## Li2PtO3 (C2/m)
SevenNet-l3i5 (machine-learned potential) results
volume per atom: 10 Å³ per atom

## beta-SeO2, (001) in-plane biaxial strain of +0.8%
PET-OMat-S+D3(BJ) (machine-learned potential) results
volume per atom: 15 Å³ per atom
expt.: unstrained SeO2 (P42/mbc): volume = 14.58 Å³/atom (139 K, diffraction)

## Sn2Hf2O (P-3m1, #164)
DFT (LDA) results
volume per atom: 19 Å³ per atom

## RuW2Ta2 (P-1, #2)
PET-OMat-S (machine-learned potential) results
volume per atom: 16 Å³ per atom

## Al2BP3 (P3m1, #156)
PBEsol+D3 results
volume per atom: 17 Å³ per atom

## Pb6SSe4Te (P3m1, #156)
hybrid DFT (HSE06) results
volume per atom: 30 Å³ per atom

## Mg9InSi2 (P4/mmm)
DFT (PBEsol) results
volume per atom: 20 Å³ per atom

## ordered MoGe0.5Sn0.5 (R-3m, #166)
DFT (PBEsol) results
volume per atom: 21 Å³ per atom